First-principles data

triclinic V2SiTe4 [P-1, #2] | HSE | calculated bandgap energy 1.29 eV
tetragonal Sr2Cu2CoO2S2 [I4/mmm, #139] | HSE | calculated bandgap energy 2.63 eV
monoclinic Sr6MgFe2WO14 [C2, #5] | r2SCAN+U (remark: the crystal is unstable) | O2 release energy 0.96 eV per molecule
rhombohedral Sc7AlO12 [R-3, #148], (11-23) surface | r²SCAN | surface energy γ 1.61 J/m^2
cubic Hf3Pt3Sb4 [I-43d, #220] | HSEsol | average volume per atom 20.1 A^3/atom
rhombohedral Si2O3 [R-3c, #167] | HSE | calculated bandgap energy 5.68 eV
Ca12Hf5GeO24 [P-1] | a hybrid's calculation of manganese's light (HSE06 ΔSCF on r2SCAN+U's structure, scaled to measurement) | emission energy Eem of Mn²⁺ 1.59 eV
orthorhombic Rh2PtGe3 [Pnma, #62] | r²SCAN | shear modulus G 80 GPa | elastic modulus (E) 207 GPa
LiCoNi [P-3m1] | r²SCAN | formation enthalpy 0.09 eV per atom
cubic LiPt2Be [Fm-3m, #225] | r²SCAN | ρ 14.51 g/cc | energy above the convex hull of competing phases 20 meV/atom | cohesive energy 4.91 eV per atom | density of states at the Fermi level 0.22 per eV per atom
rhombohedral NaCaBiWO6 [R3, #146], (11-26) surface | r²SCAN | surface energy γ 0.71 J/m^2
monoclinic ordered K0.5Na0.5AlTeSe [C2/c, #15], (11-1) surface, against: water | band alignment in G0W0 (on r2SCAN's bands) (remark: about 0.6 eV less on a face of like energy; a learned potential puts a cut that couldn't be used 0.15 J/m² lower) | CBM energy above the H⁺/H₂ redox level at pH 7 (G₀W₀) 1.86 eV
rhombohedral Nb2CoAl3 [R-3m, #166] | r²SCAN | mean E_vac for a set of vacancies 2.60 eV
triclinic ordered MgBe3Te1.5Se2.5 [P1, #1] | derived from a search for surface states (r2SCAN+rVV10) (remark: may differ on a face or cut of like energy) | bulk bandgap retention at the surface with a semilocal functional 97 %
tetragonal Ag15InGaP15N32 [I-4, #82] | r2SCANh | average volume per atom 11.1 A^3/atom
orthorhombic Ga2Ge2S5 [Pna21, #33], (010) surface | r²SCAN | ionization potential (IP) 5.86 eV